We ran r2SCAN+D3(BJ) on CuSnS3 [R-3] and found that its D$_{calc}$ is 4.461 g/cm^3, its avg. NN distance r$_{NN}$ is 2.256 Å, its unit-cell edge length a is 6.223 Å, its c is 18.54 Å and its average of the 3 shortest interatomic distances from the Cu site is 2.180 Å.
When MgTe [R3m, rhombohedral] (-1% biaxial strain parallel to (0001)) is calculated with r2SCAN0 (remark: doubtful: the k-mesh, or the interpolation on it, may be too coarse), the calculated minimum direct energy gap is 4.375 eV. When unstrained MgTe (F-43m) is measured, the band gap is 3.6 eV.
When K$_{2}$TeBr$_{6}$ [I4/m, tetragonal] is calculated with HSE06, the calculated bandgap is 2.9 eV. Experiment gives K2TeBr6 (P21/c) an optical gap of 2.17 eV (optical).
When YAgS$_{2}$ [P3m1, trigonal] is calculated with r2SCANh, the calculated minimum direct energy gap is 3.358 eV.
When RbY$_{2}$InS$_{4}$ [P$\bar{6}$m2, hexagonal] (+1% biaxial strain parallel to (11$\bar{2}$0)) is calculated with r2SCAN, the unit-cell edge length a is 4.045 Å, the c is 15.32 Å, the D$_{calc}$ is 3.905 g/cm^3, the avg. NN distance r$_{NN}$ is 2.893 Å, the shortest Y–neighbor distance in the first coordination shell is 2.762 Å and the largest Y–ligand distance in the first coordination shell is 2.777 Å.
When Ti2ZnNi3Al2 [P-4m2] is calculated with r2SCAN-L, the DOS near E$_{F}$ (about ±0.2 eV) is 0.565 states/eV per atom.
We ran LMBJ on MgGaScSe2Te2 [C2] and found that its reciprocal of the direction-averaged inverse hole effective mass is 0.943 m_0.
We ran HSE06 on AcSCl [F$\bar{4}$3m, cubic] (-0.5% biaxial strain parallel to (111)) (remark: without LO-TO splitting) and found that its highest Γ-point phonon frequency is 222 cm^-1.
When Hg$_{2}$SnGeP$_{4}$ [I$\bar{4}$, tetragonal] is calculated with WC, the calculated bandgap is 0.0 eV.
When LaCu$_{2}$Zn$_{2}$ [I4/mmm, tetragonal] (+3% biaxial strain parallel to (110)) is calculated with PBEsol, the calculated bandgap is 0.0 eV.
When Sr2Au3Ge [R-3m] is calculated with r2SCAN (remark: without LO-TO splitting), the highest Γ-point phonon frequency is 148 cm^-1.
When Tl2Ga2AlAs5 [R3m] is calculated with PBEsol, the K$_{0}$ is 58 GPa.
We ran HSE06 on CsLiMnTe$_{2}$ [I$\bar{4}$m2, tetragonal] (remark: not the ground state) and found that its cell volume per atom is 33 Å3/atom.
We ran DD-RSH-CAM on Au$_{2}$SnBr$_{6}$ [R$\bar{3}$, rhombohedral] (pressurized to 4 GPa) and found that its calculated bandgap is 2.1 eV.
When V2Ag3Au5 [Amm2] is calculated with BEEF-vdW (remark: doubtful: the cell and its end members may not have kept one structure), the mixing enthalpy with respect to I4/mmm VAu$_{4}$ and I4/mmm VAg$_{4}$ is -14.63 meV/atom.
When Cd$_{3}$ZnSTe$_{3}$ [P3m1, trigonal] is calculated with PET-MAD-S 1.6+D3(BJ) (machine-learned potential), the elastic stiffness constant C$_{44}$ is 13.15 GPa, the Hill-averaged Poisson ratio is 0.345, the speed of sound (longitudinal, polycrystalline) is 3.472 km/s, the transverse wave speed c$_{T}$ in a polycrystalline solid is 1.688 km/s and the θ$_{D}$ from elastic constants is 181.0 K.
When In$_{3}$AlSbAs$_{3}$ [Pm, monoclinic] is calculated with MACE-MPA-0 (machine-learned potential), the speed of sound (longitudinal, polycrystalline) is 3.965 km/s, the transverse wave speed c$_{T}$ in a polycrystalline solid is 2.053 km/s and the θ$_{D}$ from elastic constants is 221.6 K.
We ran PET-MAD-S 1.6+D3(BJ) (machine-learned potential) on LiBa$_{2}$CuAs$_{2}$ [P$\bar{6}$m2, hexagonal] (remark: without LO-TO splitting) and found that its highest Γ-point phonon frequency is 396 cm^-1.
We ran PBEsol on HSE06 bands+SOC on cubic AlN [F$\bar{4}$3m, cubic] (+1.5% strain applied along the [001] axis) and found that its mean mobility of electrons over crystal directions at room temperature is 692.8 cm² V⁻¹ s⁻¹, its electron mobility along the stress direction at room temperature is 776.3 cm² V⁻¹ s⁻¹, its average μ$_{e}$ perpendicular to the stress direction at room temperature is 651.1 cm² V⁻¹ s⁻¹, its directionally averaged hole mobility at room temperature is 35.99 cm² V⁻¹ s⁻¹, its hole mobility along the stress direction at room temperature is 27.41 cm² V⁻¹ s⁻¹ and its mean transverse hole mobility μ$_{h}$ (⊥ loading axis, T = 300 K) is 40.28 cm² V⁻¹ s⁻¹. Experimentally, unstrained AlN (P63mc) has an electron mobility of 426 cm²/(V s). Experimentally, unstrained AlN (wurtzite, P63mc) has a hole mobility of 14 cm²/(V s) (highest value).
We ran LDA on Au3Cu [Pm-3m] (+1% biaxial strain in the (110) plane) and found that its cell volume per atom is 15 Å3/atom. In the lab, unstrained Au3Cu (Pm-3m) shows a volume of 15.58 Å³/atom (diffraction).
When TiTaWPt [F$\bar{4}$3m, cubic] is calculated with PET-MAD-S 1.6 (machine-learned potential), the K$_{0}$ is 206 GPa.
We ran r2SCAN on SrInCuS$_{3}$ [Cmcm, orthorhombic] and found that its cell volume per atom is 21 Å3/atom.
We ran optB88-vdW on Ta3Sn [Pm-3n] and found that its cell volume per atom is 19 Å3/atom. When it is measured, the volume is 18.36 Å³/atom (diffraction).
We ran SevenNet-l3i5 (machine-learned potential) on BeZn$_{4}$Se$_{2}$Te$_{3}$ [Cm, monoclinic] (remark: without LO-TO splitting) and found that its highest Γ-point phonon frequency is 440 cm^-1.
When FrCsAt$_{2}$ [P4/mmm, tetragonal] (+0.8% biaxial strain parallel to (001)) is calculated with PBEsol, the strain-induced change in total energy is 0.492 meV/atom and the half-trace of the in-plane stress tensor (compression negative) is 0.195 GPa.
We ran HSE06+D3(BJ) on As2S2Se [R3m] (on the lattice of Sb2S2Se) and found that its calculated minimum direct energy gap is 1.098 eV.
When TiPtCu$_{2}$ [Cmcm, orthorhombic] is calculated with r2SCAN, the calculated bandgap is 0.0 eV.
When Mg$_{3}$ZnSi$_{2}$O$_{8}$ [R$\bar{3}$m, rhombohedral] (in the unit cell of Mg$_{3}$ZnGe$_{2}$O$_{8}$) is calculated with r2SCAN, the lowest zone-centre optic mode frequency (negative when imaginary) is 114.1 cm^-1, the ⟨ε$_{∞}$⟩ is 3.142, the static refractive index n(0) averaged over directions is 1.773 and the birefringence Δn (n$_{e}$ − n$_{o}$) is -0.029.
We ran mBEEF on Sr3CaO4 [Pm-3m] (+1% uniaxial strain along [001], other dimensions held) and found that its strain-induced change in total energy is 0.874 meV/atom and its uniaxial tensile stress (negative in compression) is 1.711 GPa.
When CGe$_{8}$Si$_{3}$ [P3m1, trigonal] is calculated with r2SCAN (remark: without LO-TO splitting), the highest Γ-point phonon frequency is 630 cm^-1.
We ran r2SCAN+D3(BJ)-ATM on Zr$_{2}$Ta$_{5}$NbO$_{12}$ [P1, triclinic] (remark: doubtful) and found that its electron band mass is 2.40 m_0.
We ran HSE06 on RbLi2ScP2 [P-3m1, No. 164] and found that its calculated bandgap is 1.6 eV.